DFT results

- β-Ti3Au [Pm-3n], +1.6% biaxial strain in the (001) plane: vdW-DF-C09 volume 16.4 Å³/atom [experiment: unstrained Ti3Au (Pm-3n): volume 16.54 Å³/atom (diffraction)]
- In₂AlAs₃ [P3m1, trigonal]: LDA volume 25.7 Å³/atom